r2SCAN run on SrZnO2 (strontium zinc oxide) in R-3m finished: atomic volume = 13.0 Å3/atom; vs experimental value: SrZnO2 (Pnma): volume 13.90 Å³/atom (diffraction)
PBEsol run on GeSi2C2Sn in P3m1, +1.8% shear strain between [1-100] and [11-20] finished: mean density of states in a window of roughly ±0.2 eV centred on E_F = 0.167 states/eV per atom, ρ_0λ averaged over transport directions = 29.14 10⁻¹⁶ Ω m², strain energy = 0.556 meV/atom, shear stress σ_s = 0.900 GPa
PBEsol run on Ga3InP3Sb in Amm2 (remark: without LO-TO splitting) finished: maximum zone-center phonon frequency (no LO-TO splitting) = 347 1/cm
mTASK run on BaCdH2O2F2 in Pm finished: orientationally averaged effective hole mass (harmonic average) = 2.552 m₀
r2SCAN run on Sr2CoZnO2Se2 in P3m1, -1% uniaxial strain along [11-20] (remark: not the ground state; without LO-TO splitting) finished: maximum zone-center phonon frequency (no LO-TO splitting) = 631 1/cm
PET-MAD-S 1.6 (machine-learned potential) run on La2Ru2GeSi in P4mm finished: lowest q = 0 optical phonon frequency ν_opt (minus sign if imaginary) = 80.39 1/cm
r2SCAN run on Ba2CdTeO6 in R-3 finished: effective mass of electrons = 0.28 m₀
SevenNet-0 (machine-learned potential) run on La2Pt2Zn in Immm (remark: doubtful: it relaxed to a cell whose proportions differ from the given one's by over 8%) finished: atomic volume = 23.3 Å3/atom
SCAN run on MgScZr2 in Pmm2 (remark: doubtful: it includes the strain energy of another functional's geometry) finished: formation energy per atom = 0.02 eV/atom
PBEsol run on TiN (titanium nitride) in P-6m2 finished: mean density of states in a window of roughly ±0.2 eV centred on E_F = 0.687 states/eV per atom, average v_F = 2.752 10⁵ m/s, spin polarisation near the Fermi level = 27.35 %, max. atomic spin moment m_s = 0.279 Bohr magnetons
r2SCAN run on Zn2Cd4SeTe5 in P3m1, +3% biaxial strain in the (0001) plane, other dimensions held finished: strain energy = 16.89 meV/atom, mean in-plane normal stress in the tension-positive convention = 2.648 GPa
LDA run on Mg3Zn2S5 in I-4m2 finished: atomic volume = 20.9 Å3/atom
r²SCAN+SOC run on LaRh2Li4 in I4/mmm finished: atomic volume = 16.1 Å3/atom
PET-MAD-S 1.6+D3(BJ) (machine-learned potential) run on SrPbF6 (strontium hexafluoroplumbate) in R-3m finished: lowest q = 0 optical phonon frequency ν_opt (minus sign if imaginary) = -106.8 1/cm
non-SCC DFTB (tight binding) run on alpha-quartz silica in P3221, at 12 GPa finished: atomic volume = 9.9 Å3/atom; vs experimental value: SiO2 (P3221) at ambient pressure: volume 12.55 Å³/atom (diffraction)
HSE06 run on Te2SeSO8 in Cm finished: computed minimum vertical band gap = 4.374 eV